formula  space group  case  theory  average volume per atom [Å3/atom]  measured
GaInO₃  R3c, #161  (0001) in-plane biaxial strain of +3%  CHGNet 0.3.0+D3(BJ) (machine-learned potential)  11.5  unstrained GaInO3 (P63/mmc): volume = 11.42 Å³/atom (diffraction)